Ag4TiSiTe6 in Cm
functional: SevenNet-0 (machine-learned potential)
mean atomic volume: 31.9 Å³ per atom

Ca6CuPtAu in P312
functional: DFT (PBEsol)
mean atomic volume: 31.5 Å³ per atom

LaPt2PdSi2 in P-3m1
functional: PET-OMAD-S (machine-learned potential)
mean atomic volume: 17.7 Å³ per atom

PdHg in P213
functional: DFT (r2SCAN)
mean atomic volume: 18.1 Å³ per atom
expt.: PdHg (P4/mmm): volume = 16.95 Å³/atom (diffraction)

ScGaAlP3 in C222
functional: DFT (r2SCAN)
mean atomic volume: 22.3 Å³ per atom

AgInSe2 in R-3m
functional: DFT (r2SCAN)
mean atomic volume: 22.6 Å³ per atom
expt.: AgInSe2 (I-42d): volume = 27.00 Å³/atom (diffraction)

Cu7Ge in Immm
functional: hybrid DFT (HSE06)
mean atomic volume: 12.3 Å³ per atom

YAuAgAl in F-43m
functional: PET-OMAD-S (machine-learned potential)
mean atomic volume: 19.0 Å³ per atom

PbSn2ZnS4 in P1
functional: PET-OMat-S (machine-learned potential)
mean atomic volume: 26.3 Å³ per atom

BaAg2GeS4 in I222
functional: PET-OMat-S (machine-learned potential)
mean atomic volume: 24.7 Å³ per atom
expt.: BaAg2GeS4 (I-42m): volume = 23.36 Å³/atom (diffraction)

SrNi2Zn3 in P6/mmm
functional: r2SCAN-L
mean atomic volume: 16.6 Å³ per atom

Hf3C2N in P-3m1
functional: PET-OMAD-S (machine-learned potential)
mean atomic volume: 12.0 Å³ per atom

Y5Bi4Te in I4/m
functional: PET-OMat-S (machine-learned potential)
mean atomic volume: 31.4 Å³ per atom

ZrCoZn in P-62m
functional: hybrid DFT (HSE06)
remark: doubtful: it relaxed to a cell whose proportions differ from the given one's by over 8%
mean atomic volume: 15.2 Å³ per atom

YAuGe in Cmcm
functional: DFT (PBEsol)
mean atomic volume: 20.7 Å³ per atom
expt.: YAuGe (P63mc): volume = 20.52 Å³/atom (diffraction)

K2UO4 (potassium uranate) in I4/mmm
functional: MACE-MPA-0 (machine-learned potential)
mean atomic volume: 18.4 Å³ per atom
expt.: volume = 17.62 Å³/atom (diffraction)

MgPb2S2Se in P-3m1
functional: r2SCAN+rVV10
mean atomic volume: 24.1 Å³ per atom

Sr3Al3Ge2NbO14 in P321
functional: SevenNet-0 (machine-learned potential)
mean atomic volume: 13.6 Å³ per atom

CsRbK2Ca4Sb4 in I4mm
functional: PET-OMat-S (machine-learned potential)
mean atomic volume: 41.3 Å³ per atom

SrCaPd2P2 in Pmm2
functional: MACE-MPA-0 (machine-learned potential)
mean atomic volume: 21.1 Å³ per atom

HfRe2 in P63/mmc
functional: DFT (r2SCAN)
mean atomic volume: 17.0 Å³ per atom

CaZnTeO5 in C2/c
functional: MACE-MPA-0 (machine-learned potential)
mean atomic volume: 13.6 Å³ per atom

NaAlSe2 in I4/mcm
functional: r2SCAN+D3(BJ)-ATM
mean atomic volume: 22.6 Å³ per atom
expt.: NaAlSe2 (C2/c): volume = 24.88 Å³/atom (diffraction)

PbS (lead sulfide) in P63/mmc
functional: DFT (PBEsol)
mean atomic volume: 26.0 Å³ per atom
expt.: PbS (Fm-3m): volume = 26.06 Å³/atom (250 K, diffraction)

HfNiAl in P-62m
functional: PET-OMat-S (machine-learned potential)
mean atomic volume: 15.6 Å³ per atom

SrMoO3 in Imma
functional: DFT (PBEsol)
mean atomic volume: 12.3 Å³ per atom

Mg6Sn5Bi in Immm
functional: DFT (r2SCAN)
mean atomic volume: 24.0 Å³ per atom

MgZrN2 in R-3m
functional: PET-OMat-S (machine-learned potential)
mean atomic volume: 11.6 Å³ per atom

CaIrB in C2/m
functional: PET-OMAD-S (machine-learned potential)
remark: doubtful: it relaxed to a cell whose proportions differ from the given one's by over 8%
mean atomic volume: 17.3 Å³ per atom

Pb8Bi4IBr3 in R-3m
functional: DFT (r2SCAN)
mean atomic volume: 35.7 Å³ per atom

WPt6Cu5 in Cmmm
functional: EAM (force field)
remark: doubtful: it relaxed to a cell whose proportions differ from the given one's by over 8%
mean atomic volume: 13.5 Å³ per atom

Pd4SnPb in Pmn21
functional: DFT (PBEsol)
mean atomic volume: 17.0 Å³ per atom